First-principles data

compound	space group	case	lab value	functional	remark	highest zone-center phonon [cm-1]
BN	P-6m2	-	BN (hexagonal, AA' stacking, P63/mmc): highest zone-centre phonon 1367 cm⁻¹ (infrared spectroscopy)	DFT (LDA)	without LO-TO splitting	1395
TaS2	-	nanosheet	-	DFT (PBE)	without LO-TO splitting	365
CaF2-type NiSi2	-	uniaxially strained by +3.6% along [001]	-	PET-OMat-S (machine-learned potential)	without LO-TO splitting	305
ScLaO3	P3m1	-	-	SevenNet-l3i5 (machine-learned potential)	without LO-TO splitting	559